At the r2SCAN+rVV10 level, PbSn3Te4 (space group Pm-3m) shows an energy of formation of -0.3 eV per atom.
According to HSE06+D3, tungsten ditelluride (WTe2) (space group P63/mmc) has a calculated least direct gap of 1.36 eV, a calculated band gap with spin-orbit coupling of 0.83 eV, a density of 10.56 g/cm³ and an energy above competing phases of -121 meV/atom. In the lab, WTe2 (1T') shows a band gap of 0.06 eV (monolayer, film, epitaxial, approximate, spin-orbit gap, STS and ARPES). In the lab, WTe2 (Pmn21) shows a density of 9.43 g/cm³.
At the r2SCAN meta-GGA level, AsRuSe (space group P21/c) (carriers: holes, per-atom: 0.1) shows a superconducting temperature with 0.1 holes per atom in r2SCAN of 10.1 K, a superconducting temperature by anisotropic theory with 0.1 holes per atom in r2SCAN of 10.8 K, an electron-phonon coupling λ with 0.1 holes per atom in r2SCAN of 0.89 and a logarithmic mean energy of the phonons that couple with 0.1 holes per atom in r2SCAN of 15.3 meV.
At the r2SCAN+rVV10 level, potassium triselenide (K2Se3) (space group Aea2) shows a volume of 30 Å³ per atom. Experimentally, K2Se3 (Cmc21) has a volume of 30.89 Å³/atom (diffraction).
At the r2SCAN with the coupling to phonons level, TlCu4TeSe2 (space group P4/mmm) shows a Sommerfeld coefficient γ in r2SCAN of 4.07 mJ/(mol K²).
According to r2SCAN+D4, Br2CTi2 (space group P-3m1) has an energy of formation of -1.3 eV per atom.
According to HSE06 hybrid DFT, BaCu2O6Sr3 (space group Pmm2) has a calculated band gap of 3.0 eV.
At the r2SCAN meta-GGA level, Ca9Pd (space group P-31m) shows a contrast of the reflectance between polarisations at 633 nm of 0 points, a mean ε2 of the transitions between bands from 800 to 2500 nm of 23.3, a mean absorption of a small sphere in water from 700 to 1350 nm of 4.9 μm² per μm³ and a mean absorption of a small sphere in water from 400 to 700 nm of 81.6 μm² per μm³.
At the r2SCAN+rVV10 level, Ni5SnTe2 (space group I4/mmm) shows a density of 8.24 g/cm³, an energy above competing phases of -31 meV/atom, a cohesive energy of 4.34 eV/atom and a states at Fermi level of 0.47 per eV per atom.
According to r2SCAN+rVV10, the (0 3 -2) surface of O6Sc10Se9 (space group P-1) has a surface energy of 0.7 J/m².
At the r2SCAN meta-GGA level, CaO6SrTi2 (space group R3) shows a calculated least direct gap of 3.04 eV.
According to perturbation theory (r2SCAN), Ba2GeP4 (space group I-42d) (temperature: 600, bands: hse06, carriers: electrons, doping: 19) has an electronic permittivity, as AMSET was given it of 9.2.
According to DFT (PBEsol), Hf5Os4Re (space group R-3m) has a volume of 17 Å³ per atom.
According to r2SCAN meta-GGA, Al2GaO6Sc (space group Pna21) has a calculated band gap of 4.9 eV.
According to r2SCAN meta-GGA, MgNi3B2 (space group Cccm) has an energy of formation of -0.4 eV per atom.
According to rev-vdW-DF2, Ba3O2 (space group P4/nmm) has an energy of formation of -2.1 eV per atom.
According to r2SCAN+rVV10, the (0001) surface of Cu2NaSb2Sr (space group P-3m1) has a surface energy of 0.5 J/m².
At the r2SCAN with independent particles and r2SCANh's gap, at long wavelengths level, Mo3O20Ti4Zn3 (space group P2/c) (gap: own, wavelength: 589, thickness: 500) shows a long-wave refractive index by independent particles of 2.41 and a long-wave birefringence by independent particles of 0.193.
According to phonons at Γ and the response to a field (r2SCAN+rVV10), BaGeHgSe4 (space group Ama2) has a static permittivity, as AMSET was given it of 12.8 and a polar phonon's effective energy of 12 meV.
According to r2SCAN+rVV10, Ge3Se2S (space group Pnma) has a bulk modulus of 29 GPa.
At the r2SCAN meta-GGA level, CuHg3Pd5 (space group Cmmm) shows a bulk modulus of 141 GPa.
According to G0W0@r2SCAN (with r2SCAN's spin-orbit coupling added), In2TeS4 (space group I4/m) has a calculated least direct gap by G0W0 with spin-orbit coupling of 2.96 eV and a calculated excess of the least direct gap over the band gap by G0W0 with spin-orbit coupling of 0.31 eV.
According to r2SCAN meta-GGA, BeSiO3 (space group Aem2) has a net moment of 0.0 μB per atom.
According to r2SCAN meta-GGA, Co2AlSi2 (space group P3m1) has an energy of formation of -0.5 eV per atom.
According to r2SCAN meta-GGA, the (1 0 1) surface of H4LiY (space group I41/a) (remark: perhaps lowered by a distortion) has a surface energy of 0.6 J/m².
According to r2SCAN meta-GGA, B4FeMnNi2 (space group Pmm2) (remark: the magnetic order is undecided) has a net moment of 0.1 μB per atom.
According to r2SCAN meta-GGA, GdMgRuB6 (space group P2/m) (remark: the magnetic order is undecided) has a net moment of 0.8 μB per atom.
According to strained cells' levels (r2SCAN, without spin-orbit coupling), Pb4SSeTe2 (space group R-3m) (temperature: 300, bands: hse06, carriers: electrons, doping: 19) has an electrons' deformation potential of 2.3 eV.
At the r2SCAN meta-GGA level, tungsten disilicide (WSi2) (space group P2/m) shows a volume of 13 Å³ per atom. Experiment gives WSi2 (I4/mmm) a volume of 13.48 Å³/atom (diffraction).
At the B3LYP, of the electrons alone, at long wavelengths level, AlBLiNaTe4 (space group I-4) shows a birefringence of 0.027 and a refractive index of 2.406.
At the r2SCAN+rVV10 level, InS2Sn (space group R-3m) shows an energy of formation of -0.5 eV per atom.
According to Boltzmann equation in r2SCAN, AgIn2RbTe4 (space group C2/c) (temperature: 300) has a mean lattice thermal conductivity at 300 K by the Boltzmann equation in r2SCAN of 0.34 W/(m K), a lattice thermal conductivity in its worst direction at 300 K by the Boltzmann equation in r2SCAN of 0.21 W/(m K), a ratio of the best direction's lattice thermal conductivity to the worst's at 300 K by the Boltzmann equation in r2SCAN of 1.98, a mean width of the phonons, as a share of their frequency, in r2SCAN at 300 K of 4.2 % and a share of the lattice thermal conductivity that is tunnelling between modes in r2SCAN at 300 K of 42 %.